Pb<sub>2</sub>CaAsBr<sub>2</sub>Cl (space group P4/mmm)
functional: LDA
cell volume per atom: 29.5 Å³ per atom

LuIr (space group P6<sub>3</sub>/mmc), uniaxially strained by +2.4% along [0001]
functional: MACE-MPA-0 (machine-learned potential)
remark: doubtful: it relaxed to a cell whose proportions differ from the given one's by over 8%
cell volume per atom: 21.9 Å³ per atom
observed: unstrained LuIr (Pm-3m): volume = 18.50 Å³/atom (diffraction)